Crystal & Symmetry & Case & measured & Theory & Result \\
\hline
rhombohedral GeSiCSn(11$\bar{2}$0) surface & R3m & 3.7 Å thin film & - & DFT (PBEsol) & surface energy γ 0.9 J m⁻² \\
hexagonal AlTi$_2$Hf$_2$N$_3$ & P6$_3$/mmc & - & - & SevenNet-l3i5 (machine-learned potential) & Hill-averaged shear modulus G$_H$ 89.17 GPa; aggregate Young's modulus Y (VRH) 230.6 GPa; C$_{11}$ 308.5 GPa; C$_{12}$ 131.6 GPa; C$_{13}$ 119.3 GPa; C$_{33}$ 315.6 GPa \\
trigonal copper(I) iodide & P3m1 & freestanding sheet, 2-layer stack & bulk CuI (F-43m): band gap = 2.95 eV & hybrid DFT (HSE06) & calculated band gap 3.1 eV \\
α-PbO2-type SnO2 & Pbcn & (100) surface, 4.7 Å film & SnO2 (P42/mnm): electron affinity = 4.8 eV & DFT (PBEsol) & CBM depth below vacuum 6.5 eV \\
tetragonal VTa$_2$C$_3$(110) surface & I4/mmm & 8.7 Å thin film & - & DFT (PBE) & work function Φ 3.7 eV \\
rhombohedral Al$_2$Li$_3$ & R$\bar{3}$m & - & - & rev-vdW-DF2 & D(E) averaged from about 0.2 eV below to about 0.2 eV above E$_F$ 0.198 states/eV per atom \\
trigonal boron arsenide & P3m1 & freestanding sheet, 2-layer stack & - & rev-vdW-DF2 & cleavage energy E$_{cl}$ 0.3 J m⁻² \\
hexagonal titanium nitride(10$\bar{1}$0) surface & P6$_3$/mmc & 10.1 Å thin film & - & DFT (r2SCAN) & D(E) averaged from about 0.2 eV below to about 0.2 eV above E$_F$ 0.395 states/eV per atom \\